Computed values

| Crystal | Space group | experiment | Functional | Remark | Result |
|---|---|---|---|---|---|
| NaAgGa₂O₄ | P3̄m1 | - | HSE06 hybrid DFT | - | calculated minimum vertical gap between the valence and conduction bands 4.08 eV |
| MgGaON | Pca2₁ | - | HSE06 hybrid DFT | - | calculated minimum vertical gap between the valence and conduction bands 3.44 eV |
| Sr₃Ga₂O₆ | R3̄ | - | HSEsol | - | calculated minimum vertical gap between the valence and conduction bands 4.46 eV; calculated SOC-corrected band gap 4.44 eV; crystal density 4.77 g/cc; energy above the convex hull of competing phases 47 meV per atom |
| pyrochlore La₂Sn₂O₇ | - | band gap = 4.5 eV (pyrochlore) | HSE06 hybrid DFT | - | calculated minimum vertical gap between the valence and conduction bands 4.39 eV |
| Ruddlesden-Popper Ba₂PbO₄ | I4/mmm | density = 7.34 g/cm³ (tetragonal) | HSE06 hybrid DFT | - | calculated minimum vertical gap between the valence and conduction bands 3.28 eV; crystal density 7.37 g/cc; energy above the convex hull of competing phases -25 meV per atom |
| Cs₂Pt₃Se₄ | Fmmm | - | HSE06 hybrid DFT | - | calculated minimum vertical gap between the valence and conduction bands 2.31 eV |
| MgCrO₄ | Cmcm | - | HSE06 hybrid DFT | - | calculated minimum vertical gap between the valence and conduction bands 4.03 eV; crystal density 3.18 g/cc; energy above the convex hull of competing phases 8 meV per atom |
| Ba₅Hf₄S₁₃ | I4/mmm | - | HSE06 hybrid DFT | - | calculated minimum vertical gap between the valence and conduction bands 1.77 eV |
| TbSbO₄ | P1̄ | - | HSE06 hybrid DFT | 4f levels left out | calculated minimum vertical gap between the valence and conduction bands 4.50 eV; calculated SOC-corrected band gap 4.40 eV |
| CrSCl | Pmmn | - | HSE06 hybrid DFT | - | calculated minimum vertical gap between the valence and conduction bands 1.88 eV |
| orthorhombic InS | Pnnm | smallest direct gap = 2.58 eV (orthorhombic, single crystal, 10 K, optical absorption) | HSE06 hybrid DFT | - | calculated minimum vertical gap between the valence and conduction bands 2.42 eV |
| Ca3AgHf3F20 | P63/m | - | r2SCAN0 | - | calculated minimum vertical gap between the valence and conduction bands 4.31 eV; crystal density 4.69 g/cc; energy above the convex hull of competing phases 12 meV per atom |
| Sn₂O₃ | P2₁/c | - | HSEsol | - | calculated minimum vertical gap between the valence and conduction bands 2.74 eV; crystal density 6.47 g/cc; energy above the convex hull of competing phases 22 meV per atom |
| La₂N₂S | C2/m | - | HSE06 hybrid DFT | - | calculated minimum vertical gap between the valence and conduction bands 0.69 eV |
| Lu₂Si₂O₇ | C2/m | optical gap = 7.15 eV (10 K, exciton peak in synchrotron VUV luminescence excitation), density = 6.02 g/cm³ (type C (monoclinic), powder, 293 K, pycnometer) | r2SCANh | - | calculated minimum vertical gap between the valence and conduction bands 6.24 eV; crystal density 6.26 g/cc; energy above the convex hull of competing phases -22 meV per atom |
| BiNiIO₆ | P3̄1c | - | HSE06 hybrid DFT | - | calculated minimum vertical gap between the valence and conduction bands 3.20 eV |
| stannite CuZn₂InSe₄ | - | - | r2SCAN meta-GGA | - | calculated minimum vertical gap between the valence and conduction bands 0.71 eV |
| ZnAl₂GeN₄ | Pmn2₁ | - | HSE06 hybrid DFT | - | calculated minimum vertical gap between the valence and conduction bands 4.47 eV |
| MgCr₂Se₄ | Fd3̄m | - | HSE06 hybrid DFT | - | calculated minimum vertical gap between the valence and conduction bands 2.12 eV |
| Zn2SiSe4 | I-42m | - | HSE06 hybrid DFT | - | calculated minimum vertical gap between the valence and conduction bands 3.21 eV; calculated SOC-corrected band gap 3.03 eV; crystal density 4.63 g/cc; energy above the convex hull of competing phases 22 meV per atom |
| ScB₃O₆ | Ibam | - | HSE06 hybrid DFT | - | calculated minimum vertical gap between the valence and conduction bands 5.86 eV |
| Bi₄O₄Se₃ | Amm2 | - | HSE06+D3 | - | calculated minimum vertical gap between the valence and conduction bands 1.73 eV; crystal density 9.10 g/cc; energy above the convex hull of competing phases 58 meV per atom |
| SiTe | R3m | - | HSE06 hybrid DFT | - | calculated minimum vertical gap between the valence and conduction bands 0.54 eV |
| Y₄MgS₇ | Cm | - | HSE06 hybrid DFT | - | calculated minimum vertical gap between the valence and conduction bands 2.26 eV |